Simulation summary

tetragonal K2Fr2OBrCl (I4mm) was studied in PET-MAD-S 1.6 (machine-learned potential), where its volume equals 35.9 A^3/atom.
CdZn2Te3 (Cc) (+0.75% biaxial strain in the (001) plane) was studied in PBEsol, where its volume equals 30.1 A^3/atom.
rhombohedral ordered In0.4Ga0.2Al0.4Sb (R3m) (at 1 GPa) was studied in PBEsol, where its volume equals 30.6 A^3/atom.
monoclinic CdNaClBr2 (P21/m) was studied in r2SCAN, where its volume equals 28.1 A^3/atom.
trigonal CdLiCsS2 (P3m1) was studied in MS1, where its volume equals 26.7 A^3/atom.
orthorhombic Al5Cu3 (Amm2) was studied in MACE-MPA-0 (machine-learned potential), where its volume equals 14.4 A^3/atom.
trigonal In6N3PAs2 (P31m) (at 6 GPa) was studied in PBEsol, where its volume equals 19.5 A^3/atom.
Within HSEsol, cubic PbCd3Se4 (Pm-3m) is found to have a volume of 23.7 A^3/atom.
Within PBEsol, CaGe (Cmcm) (+1.5% biaxial strain in the (001) plane) is found to have a volume of 24.5 A^3/atom.
Within SG4, tetragonal ordered CaS0.5Te0.5 (P4/mmm) is found to have a volume of 27.1 A^3/atom.
trigonal SnScRbBr6 (P312) was studied in MACE-MPA-0 (machine-learned potential), where its volume equals 41.6 A^3/atom.
Within SevenNet-l3i5 (machine-learned potential), tau-AlMn is found to have a volume of 13.2 A^3/atom.
Na2BrI (R-3m) was studied in PBEsol, where its volume equals 29.4 A^3/atom.
rhombohedral AgNS3 (R3m) was studied in r2SCAN+SOC, where its volume equals 20.0 A^3/atom.
orthorhombic LiNaRbH3 (Imm2) was studied in MACE-MPA-0 (machine-learned potential), where its volume equals 15.8 A^3/atom.
Within r2SCAN, TiAg (Pmma) (-1.2% biaxial strain in the (010) plane) is found to have a volume of 17.0 A^3/atom. In the lab, unstrained TiAg (P4/mmm) shows a volume of 17.17 Å³/atom (diffraction).
hexagonal Cu2Pt3Ca (P6/mmm) was studied in HSE06, where its volume equals 17.1 A^3/atom.
Within GAM, Pd3O4 (Cmmm) is found to have a volume of 13.4 A^3/atom.
Within AM05, orthorhombic Cu2Pd3Ge (Cmmm) (-3% uniaxial strain along [010]) is found to have a volume of 13.3 A^3/atom.
orthorhombic ordered Ga0.5Al0.5BSb2 (Amm2) was studied in Hartree-Fock+SOC, where its volume equals 24.2 A^3/atom.
Within r2SCAN+SOC, tetragonal Rh3Hf2Sc (P4/mmm) is found to have a volume of 17.0 A^3/atom.
Tl2SnZn2Te4 (C2/m) was studied in HSE06, where its volume equals 32.4 A^3/atom.
cubic InPd2Mn (Fm-3m) (at 10 GPa) was studied in PBEsol, where its volume equals 14.8 A^3/atom.
Within r2SCANh, SrLiN (I4mm) is found to have a volume of 15.8 A^3/atom.
Within PET-OMat-S (machine-learned potential), monoclinic Ga2InBAs3P (Cm) is found to have a volume of 21.7 A^3/atom.
Within MACE-MPA-0 (machine-learned potential), tetragonal AlCaSr2 (P4/mmm) is found to have a volume of 39.2 A^3/atom.
Within PET-OMAD-S (machine-learned potential), Be2Zn2Se3Te (R3m) is found to have a volume of 20.9 A^3/atom.
Within rVV10, monoclinic AlCuTe2 (Pm) (at 0.5 GPa) is found to have a volume of 26.5 A^3/atom.
tetragonal Ni5TiSb (P4/mmm) was studied in PET-OMat-S (machine-learned potential), where its volume equals 13.5 A^3/atom.
Within rigid-ion Morse (force field), LiNbO3-type TiZnO3 (-3% uniaxial strain along [0001]) is found to have a volume of 10.0 A^3/atom.
Within HSE06, rhombohedral Zn2RhCa (R3m) is found to have a volume of 20.8 A^3/atom.
tetragonal CuPd4Si3 (P4/mmm) was studied in r2SCAN+SOC, where its volume equals 13.7 A^3/atom.